Simulation summary

GW (G0W0 from PBE) predicts that ordered Hf0.5Ti0.5O2 (P21/c) has a calculated energy gap of 3.84 eV. In the lab, Hf0.5Ti0.5O2 (orthorhombic, Pbcn) shows an optical gap of 3.42 eV (film, annealed, indirect allowed transition, XPS Hf:Ti 0.38:0.62, optical absorption). PBEsol+SOC predicts that ZrMoN2 (P-3m1) has a density of states N(E) averaged over approximately E_F ± 0.2 eV of 0.305 states/eV per atom and a mean magnitude of the group velocity on the Fermi surface of 3.538 10⁵ m/s. HSE06 gives ZrSe2 (P42/nmc) a calculated energy gap of 1.18 eV. Experimentally, ZrSe2 (P-3m1) has a band gap of 1.2 eV. rigid-ion Morse (force field) predicts that cassiterite (SnO2) (-3% strain applied along the [001] axis) has an atomic volume of 11.8 Å3/atom. In experiments on unstrained SnO2 (P42/mnm), the volume is 11.91 Å³/atom (diffraction). LDA+U predicts that Pb2ScSbO6 (Amm2) has a CBM effective mass of 0.51 m_0. r2SCAN predicts that Pb6CdSe7 (R-3m) (remark: doubtful: it includes the strain energy of another functional's geometry) has a ΔH_f of -0.67 eV per atom. PBEsol gives SnC (I-4m2) (remark: doubtful) a density of states N(E) averaged over approximately E_F ± 0.2 eV of 0.181 states/eV per atom. PET-OMAD-S (machine-learned potential) gives Si2CGe (P3m1) (-2% biaxial strain in the (10-10) plane) a total energy per atom referenced to zero strain of 9.006 meV/atom and an average in-plane stress (σ_xx + σ_yy)/2 (tensile > 0) of -4.692 GPa. MACE-MPA-0+D3(BJ) (machine-learned potential) predicts that CuAsPCl (P3m1) has a lowest optical-branch frequency at the BZ center (negative for an imaginary mode) of 32.63 cm-1. PBEsol predicts that MnSnTa2O8 (C2/m) (treated as non-magnetic) has a lattice constant a of 8.764 angstrom, a b of 5.720 angstrom, a c-axis length of 6.371 angstrom, a D_calc of 6.900 g cm⁻³ and a mean distance to the closest neighbouring atom of 1.883 angstrom. Measurements on MnSnTa2O8 (wodginite, C2/c) find a density of 7.69 g/cm³ (single crystal, natural mineral). PET-OMat-S (machine-learned potential) predicts that CuPt-ordered InAs0.5Sb0.5 (biaxially strained by +1.6% in the (11-20) plane) has an atomic volume of 33.8 Å3/atom. WC predicts that Bi2AlFeO6 (R3) (+1.5% uniaxial strain along [0001]) (remark: not the ground state) has a magnetic moment per atom of 0.50 μ_B/atom. r2SCAN gives beta-HgS (F-43m) (on the lattice of CdS) a polycrystalline P-wave velocity of 3.326 km s⁻¹, a polycrystalline transverse sound velocity of 1.215 km s⁻¹ and a Debye temperature derived from elastic moduli of 139.9 K. Experiment gives unstrained HgS (cinnabar, P3121) a longitudinal speed of sound of 2.4 km/s and a transverse speed of sound of 1.27 km/s. Experiment gives unstrained HgS (phase not stated) a Debye temperature of 152 K (calorimetric, extrapolated to 0 K). PBE+U predicts that BaGdAuSi3 (Fddd) has an atomic volume of 23.2 Å3/atom. PBEsol predicts that Pd4SnN4 (P-43m) has a ΔH_f of 1.02 eV per atom. BLYP+D3 predicts that a two-dimensional crystal of In6TeSe3S2 (remark: doubtful) has a valence band maximum below the vacuum level of 5.71 eV. PBE+D3(BJ) predicts that ordered Cd0.5Mg0.5O (R-3m) (remark: doubtful) has a harmonic average of the effective mass of holes over crystal directions of 1.276 m_0. LDA predicts that Co2TiAl4 (Cm) has a density of states N(E) averaged over approximately E_F ± 0.2 eV of 0.635 states/eV per atom. HSE06 predicts that AlSi2TaO8 (I-4m2) has a calculated energy gap of 5.46 eV. HSE06@PBE predicts that Li2TaNbO6 (R3) (biaxially strained by -2% in the (0001) plane) has a calculated energy gap of 5.52 eV. LDA gives GeTi3Se8 (P-4m2) (at 1 GPa) an atomic volume of 20.2 Å3/atom. PBEsol gives NbMoTe4 (P-6m2) a calculated energy gap of 0.00 eV. PBE+D3(BJ) gives PtTe2 (P-3m1) a D_calc of 10.35 g cm⁻³, a mean distance to the closest neighbouring atom of 2.705 angstrom, a lattice constant a of 4.050 angstrom, a c-axis length of 5.086 angstrom and a ⟨d⟩ from the Te site to its 3 NNs of 2.705 angstrom. As measured, it has a density of 9.8 g/cm³ (CdI2 type, single crystal, slightly Pt-deficient, trace S, hydrostatic weighing) and a = 4.026, c = 5.221 Å (Cd(OH)2 type, 293 K, X-ray powder diffraction). PBEsol gives Mg2MnSe3 (C2/m) a harmonic average of the effective mass of holes over crystal directions of 0.499 m_0 and a largest local magnetic moment (spin contribution) of 4.206 μ_B. PBEsol gives HfTaAlC (P-3m1) (+2.4% uniaxial strain along [0001], other dimensions held) a density of states N(E) averaged over approximately E_F ± 0.2 eV of 0.326 states/eV per atom. rVV10 predicts that TiFeTe4 (P2/m) (biaxially strained by -1% in the (100) plane) has a density of states N(E) averaged over approximately E_F ± 0.4 eV of 0.771 states/eV per atom, a largest local magnetic moment (spin contribution) of 1.586 μ_B, a total energy per atom referenced to zero strain of 1.231 meV/atom and an average in-plane stress (σ_xx + σ_yy)/2 (tensile > 0) of -0.706 GPa. PBEsol predicts that BaSrZr2S6 (P-6m2) (under 2 GPa) has a lattice constant a of 6.619 angstrom, a c-axis length of 6.056 angstrom, a D_calc of 4.334 g cm⁻³, a mean distance to the closest neighbouring atom of 2.681 angstrom, a minimum first-shell coordination distance d_min of S of 2.522 angstrom and a longest S–neighbour distance in the first coordination sphere of 2.523 angstrom. MS2 predicts that Li2MnSiO4 (Fmm2) has a magnetic moment per atom of 0.00 μ_B/atom. PBEsol predicts that NbAsO5 (P4/nmm) (remark: doubtful) has a harmonic average of the effective mass of holes over crystal directions of 2.457 m_0. vdW-DF-cx gives rock-salt ScN (Fm-3m) (lattice fixed to that of HfN) (remark: without LO-TO splitting) an ω_max(Γ) of 294 cm-1. As measured, ScN (Fm-3m) has a highest zone-centre phonon of 340.7 cm⁻¹ (film, spectroscopic ellipsometry). SevenNet-l3i5+D3(BJ) (machine-learned potential) gives O3-NaVO2 (biaxially strained by -1.5% in the (001) plane) (remark: not the ground state) a total energy per atom referenced to zero strain of 3.981 meV/atom and an average in-plane stress (σ_xx + σ_yy)/2 (tensile > 0) of -4.180 GPa. r2SCAN gives hexagonal TaB2 a density of states N(E) averaged over approximately E_F ± 0.2 eV of 0.317 states/eV per atom, a mean magnitude of the group velocity on the Fermi surface of 9.110 10⁵ m/s, a G_H of 203.3 GPa, an E_VRH of 502.3 GPa, an elastic constant C11 of 616.5 GPa and an elastic constant C12 of 161.5 GPa. As measured, TaB2 (P6/mmm) has a shear modulus of 228 GPa (powder) and a Young's modulus of 478 GPa (ceramic, 298 K, extrapolated to zero porosity).